First-principles data

PBEsol run on AsBa2BiPb (space group Cmc21) finished: mean atomic volume = 37.8 A^3/atom
PET-MAD-S 1.6+D3(BJ) (machine-learned potential) run on Cd3MgS10Zn6 (space group Pm) finished: mean atomic volume = 21.2 A^3/atom
r2SCAN run on Li3AsO4 (space group P-43n) finished: mean atomic volume = 10.2 A^3/atom
HSE06 run on NaZn4As3 (space group R-3m), +1.6% uniaxial strain along [11-20] finished: mean atomic volume = 20.7 A^3/atom [observed: unstrained NaZn4As3 (R-3m): volume = 20.61 Å³/atom (200 K, diffraction)]
r²SCAN+D3(BJ) run on C18H15NO2 (space group P21) (remark: doubtful: the cell isn't fully relaxed) finished: mean atomic volume = 9.2 A^3/atom [observed: volume = 9.53 Å³/atom (193 K, diffraction)]
SevenNet-0 (machine-learned potential) run on MgCd2Zn2O5 (space group P1), -1% biaxial strain in the (001) plane finished: mean atomic volume = 14.0 A^3/atom
r2SCAN run on CdHgPb2Se4 (space group I-42m) finished: mean atomic volume = 34.4 A^3/atom
r²SCAN+D3(BJ)-ATM run on NbO3Rb (space group R3m) finished: mean atomic volume = 13.6 A^3/atom [observed: NbO3Rb (P-1): volume = 17.27 Å³/atom (diffraction)]
r2SCAN run on AuCaLaSSe2 (space group Cmcm), under an applied pressure of 8 GPa finished: mean atomic volume = 22.3 A^3/atom
PBEsol run on Co5Hf (space group Cmmm) finished: mean atomic volume = 11.7 A^3/atom
WC run on AuPdSb2 (space group P-3m1), under an applied pressure of 2 GPa finished: mean atomic volume = 21.8 A^3/atom
PBEsol run on C5GeSi10 (space group P3m1), under an applied pressure of 8 GPa finished: mean atomic volume = 12.0 A^3/atom
HSE06+D3 run on C6H4FNO (space group P21) finished: mean atomic volume = 10.6 A^3/atom
MACE-MPA-0 (machine-learned potential) run on Au3CuSc4 (space group P4/mmm) finished: mean atomic volume = 19.2 A^3/atom
PBEsol run on Al2La3O9Ti (space group P-3m1) finished: mean atomic volume = 11.2 A^3/atom
HSE06 run on GeHgLi2S2Se2 (space group Fmm2) finished: mean atomic volume = 22.9 A^3/atom